Computed values

α-cristobalite germanium dioxide, -0.8% biaxial strain parallel to (001) by DFT (PBEsol) => computed energy band gap 3.07 eV; vs lab value: unstrained GeO2 (rutile, P42/mnm): band gap 4.68 eV
demicheleite-(I) (bismuth sulfoiodide), +3% axial strain along [010] at fixed cross-section by PBE+D3(BJ) (remark: without LO-TO splitting) => top zone-centre optical mode 283 1/cm; vs lab value: BiSI (Pnma): highest zone-centre phonon 284 cm⁻¹ (film, Raman)